Simulation summary

HfZrGa2 (C2) was studied in r²SCAN, where its formation energy equals -0.67 eV per atom. ordered Fr2KI0.5Cl2.5 (P-3m1, #164) was studied in SCAN+rVV10, where its mean electron effective mass equals 0.42 electron masses. lead(II) telluride (P6_3mc, #186) (on the lattice of HgTe) was studied in PBEsol (remark: without LO-TO splitting), where its highest zone-center phonon frequency equals 171 cm⁻¹. Experimentally, unstrained PbTe (rocksalt, Fm-3m) has a highest zone-centre phonon of 31.46 cm⁻¹ (296 K, inelastic neutron scattering). Within PBEsol+D3(BJ), Na3BrI2 (P1, #1) (P1 order with 50% unlike pairs) (remark: doubtful) is found to have a hole mass (harmonic mean over directions) of 1.372 m_e. VSi (P2_13, #198) was studied in PBEsol, where its density of states within about 0.2 eV of the Fermi level equals 0.494 states/eV per atom, its shear modulus (Hill average) equals 91.41 GPa, its Young's modulus (Hill average) equals 236.7 GPa, its elastic constant C11 equals 330.2 GPa, its elastic constant C12 equals 123.0 GPa and its elastic constant C44 equals 84.08 GPa. Within PET-OMat-S (machine-learned potential), ScBiSn2Se2S3 (Cm, #8) is found to have a formation energy of -0.75 eV per atom. InYb3C (Pm-3m, #221) was studied in r²SCAN, where its density equals 8.701 g/cm³. Zr3MgN (Pm-3m, #221) was studied in PBEsol, where its bulk modulus equals 136 GPa. Tl2Ni3SeS (R3m, #160) (on the lattice of Pd3Tl2SeS) was studied in BLYP, where its density of states within about 0.2 eV of the Fermi level equals 0.929 states/eV per atom. Ti3RuNb2 (P6_3/mmc, #194) was studied in PBEsol, where its density equals 7.322 g/cm³, its mean distance to the nearest neighbour equals 2.634 Å, its lattice constant a equals 5.374 Å, its lattice constant c equals 7.807 Å and its mean distance from the Ti site to its 12 nearest neighbours equals 2.813 Å. Within HISS, Fe5ZrB2 (Immm, #71) (spins ferromagnetic) is found to have a density of states within about 0.2 eV of the Fermi level of 0.325 states/eV per atom, a spin polarisation near the Fermi level of -14.66 % and a largest spin moment on one atom of 2.953 μB. Within r²SCAN+D3(BJ), α-krypton(II) fluoride (at 4 GPa) (remark: without LO-TO splitting) is found to have a highest zone-center phonon frequency of 500 cm⁻¹. Within PBEsol, CrGeAl2 (I4/mmm, #139) (at 5 GPa) is found to have a theoretical band gap of 0.00 eV. Ni5Pt4 (I4/mmm, #139) (-0.8% biaxial strain in the (001) plane) was studied in PBEsol, where its net magnetic moment equals 0.48 μB per atom. Within LAK, scotlandite (lead(II) sulfite) (+1.2% shear strain between [010] and [100]) is found to have a theoretical smallest direct gap of 3.844 eV. Within r²SCAN, WNbCr2N4 (P3m1, #156) is found to have a density of 8.074 g/cm³, a mean distance to the nearest neighbour of 1.915 Å, a lattice constant a of 3.157 Å, a lattice constant c of 10.40 Å and a mean distance from the Nb site to its 4 nearest neighbours of 2.037 Å. Within r²SCAN, Ni2Pt2CoMn (P2/m, #10) is found to have a net magnetic moment of 1.34 μB per atom. Ag2Ni4Mg5Li7 (Cm, #8) (-1% biaxial strain in the (001) plane) was studied in r²SCAN, where its lattice constant a equals 17.67 Å, its lattice constant b equals 4.366 Å, its lattice constant c equals 7.539 Å, its density equals 3.855 g/cm³, its mean distance to the nearest neighbour equals 2.598 Å and its shortest distance from Ni to its first shell of neighbours equals 2.574 Å. VCo4Ge (Pmc2_1, #26) was studied in r²SCAN (remark: doubtful: the cells may differ in a second way, such as a distortion that only some of them made, so their differences needn't come from the stated change), where its largest spin moment on one atom equals 1.181 μB. Within r²SCAN+D3(BJ), ordered SnS1.5Se0.5 (P-1, #2) (-3.6% biaxial strain in the (001) plane, other dimensions held) is found to have a mean distance to the nearest neighbour of 2.557 Å, a shortest distance from Se to its first shell of neighbours of 2.646 Å and a longest distance from Se to its first shell of neighbours of 2.679 Å. CuAu3La4 (Pmm2, #25) was studied in PET-OMat-S (machine-learned potential), where its volume equals 27.3 Å³ per atom. Within MS-PBEl, germanium carbide (P3m1, #156) (remark: doubtful: it includes the strain energy of another functional's geometry) is found to have a formation energy of 0.35 eV per atom. CsLaTe2 (P63/mmc) was studied in r²SCAN, where its lowest optical phonon at the zone centre (negative if imaginary) equals 19.54 cm⁻¹. Ga2MgSe2S2 (C2, #5) was studied in PBEsol (remark: doubtful), where its hole mass (harmonic mean over directions) equals 0.464 m_e.